DFT results

## Cd3ZnO4 (space group R-3m)
r²SCAN+rVV10 results
V/N: 12.0 Å^3/atom

## monoclinic Ag14RhI3F12 (space group C2/m)
DFT (r2SCAN) results
remark: the magnetic order is undecided
net spin moment: 0.07 μB/atom

## orthorhombic GdAlO3 (space group Pnma)
an estimate of Ce³⁺'s light (r²SCAN+U ΔSCF and a learned potential's force constants) results
remark: in a strongly distorted host
estimated Ce³⁺ Stokes shift: 0.31 eV
estimated PL linewidth of each Ce(III) doublet component at T = 300 K: 231 meV

## trigonal HgTe2 (space group P3221)
HSEsol results
calculated electronic band gap: 1.39 eV